## Ga1 Ge1 Ir2 Sr2 in P4mm, tetragonal
PBEsol results
lowest optical-branch frequency at the BZ center (negative for an imaginary mode): 98.28 cm⁻¹

## Ag1 Ga1 Mn2 Te4 in I-42m, tetragonal
r²SCAN results
effective mass of electrons: 0.71 m0

## Co1 Cu2 In2 Ni3 in Fmmm, orthorhombic
r²SCAN+rVV10 results
remark: doubtful: the cell and its end members may not have kept one structure
mixing enthalpy with respect to P4/mmm Ni2CuIn and P4/mmm Co2CuIn: 18.90 meV/atom

## Ge1 Mg2 O4 in Fd-3m, cubic, uniaxial [001] strain of -3%
BLYP results
E(ε) − E(0): 5.935 meV/atom
uniaxial stress σ (positive in tension): -5.959 GPa

## Cs1 I6 In2 La1 in R3, rhombohedral
LDA results
lowest optical-branch frequency at the BZ center (negative for an imaginary mode): 22.91 cm⁻¹

## K2NaRhH6 in P-3m1
WC results
calculated bandgap: 3.00 eV

## As3 Hf1 Y2 in P-3m1, trigonal
PET-OMAD-S (machine-learned potential) results
Hill-averaged shear modulus GH: 57.19 GPa
VRH Young's modulus: 143.2 GPa
elastic stiffness constant C11: 167.9 GPa
elastic stiffness constant C12: 50.02 GPa
elastic stiffness constant C13: 70.14 GPa
elastic stiffness constant C33: 147.8 GPa

## YSc3C2Se2 in P3m1, on the lattice of YSc3C2S2
r²SCAN results
DOS within ~0.2 eV of EF: 0.053 states/eV per atom

## half-Heusler TaFeSb in F-43m, cubic, (111) biaxial strain, ε∥ = +2.4%, ε⊥ = 0
MS1 results
E(ε) − E(0): 25.25 meV/atom
average of the two in-plane principal stresses (tension taken as positive): 9.453 GPa

## Al2 P1 Sb1 in P-4m2, tetragonal
PBEsol on HSE06 bands + spin-orbit coupling results
electron mobility (directional average, 300 K): 753.0 cm²/(V s)
μn (⊥ c, T = 300 K): 689.4 cm²/(V s)
300 K electron mobility along the crystallographic c-axis: 880.1 cm²/(V s)
300 K electron mobility averaged within the strain plane: 784.7 cm²/(V s)
out-of-plane component of the electron mobility μn under in-plane strain (300 K): 689.4 cm²/(V s)
μh (300 K, directional average): 690.4 cm²/(V s)

## Ba1 La1 P2 Pd2 in P-3m1, trigonal, 6 GPa
optB86b-vdW results
atomic volume: 21.1 Å^3/atom

## Ga3 P2 Sb1 in P-4m2, tetragonal, fixed Al3P2Sb cell
PET-MAD-S 1.6+D3(BJ) (machine-learned potential) results
lowest optical-branch frequency at the BZ center (negative for an imaginary mode): 49.27 cm⁻¹

## α-GeTe in R3m, rhombohedral, ε = +1% along [1-100], all other strain components zero
MACE-MPA-0 (machine-learned potential) results
remark: without LO-TO splitting
ω_max(Γ): 141 cm⁻¹
experiment: unstrained GeTe (rhombohedral, R3m): highest zone-centre phonon 122 cm⁻¹ (A1 mode, Raman)

## F6 Ga1 Nb1 in Fm-3m, cubic
SevenNet-0 (machine-learned potential) results
remark: without LO-TO splitting
ω_max(Γ): 626 cm⁻¹

## As1 H1 Sr1 in P2_1/m, monoclinic, (010) biaxial strain, ε = +0.8%
LAK results
calculated minimum direct band gap: 1.294 eV

## BaCaZn2Sn2 in P-3m1
r²SCAN results
remark: doubtful: it relaxed to a cell whose proportions differ from the given one's by over 8%
E_f: -0.61 eV atom⁻¹

## F2 Fe2 O1 Se2 Sr2 in I4/mmm, tetragonal, 12 GPa
PBEsol results
lowest optical-branch frequency at the BZ center (negative for an imaginary mode): 107.5 cm⁻¹

## Ca4 Mg1 S5 in Immm, orthorhombic
r²SCAN results
E_f: -2.30 eV atom⁻¹

## Al1 Cu4 Sc1 in F-43m, cubic
r²SCAN results
remark: without LO-TO splitting
ω_max(Γ): 340 cm⁻¹

## Al2 Au1 Pt2 Ru1 in P-4m2, tetragonal
optB86b-vdW results
DOS within ~0.2 eV of EF: 0.667 states/eV per atom

## Ba2 Ir1 O4 in I4/mmm, tetragonal, uniaxial [110] strain of -1%
r²SCAN results
remark: without LO-TO splitting
ω_max(Γ): 567 cm⁻¹

## InB3Sb4 in Cm
HSE06 results
E_f: 0.41 eV atom⁻¹

## Pt1 S6 Zr2 in P-3m1, trigonal, uniaxial [1-100] strain of +1%
rVV10 results
E(ε) − E(0): 0.889 meV/atom
uniaxial stress σ (positive in tension): 1.312 GPa

## WMnO4 in Cmmm
PET-OMat-S (machine-learned potential) results
remark: doubtful: it relaxed to a cell whose proportions differ from the given one's by over 8%
atomic volume: 11.4 Å^3/atom
experiment: WMnO4 (P2/c): volume 11.50 Å³/atom (diffraction)

## ScY3Ag2 in P4/mmm
MACE-MPA-0 (machine-learned potential) results
E_f: -0.20 eV atom⁻¹

## Cd1 Mg1 O4 Zn2 in I-4m2, tetragonal
HSE06 results
calculated minimum direct band gap: 3.602 eV

## ZnSe in R3m
r²SCAN results
remark: without LO-TO splitting
ω_max(Γ): 241 cm⁻¹
experiment: ZnSe (zinc blende, F-43m): highest zone-centre phonon 205 cm⁻¹ (powder, 300 K, Raman scattering)

## Ga3 In1 N4 in R3m, rhombohedral
PBEsol results
E_f: -0.38 eV atom⁻¹

## Ni1 Pd1 Si1 in P4_2/mmc, tetragonal
PBEsol results
E_f: -0.50 eV atom⁻¹

## Ge1 Ti1 Zr1 in P-62m, hexagonal
r²SCAN results
atomic volume: 18.1 Å^3/atom

## Cd1 Cr1 F6 in R-3, rhombohedral, fixed ZnCrF6 cell
PBEsol results
magnetic moment: 0.25 Bohr magnetons per atom

## Ca2PtO4 in Cmmm
PBEsol results
calculated bandgap: 1.27 eV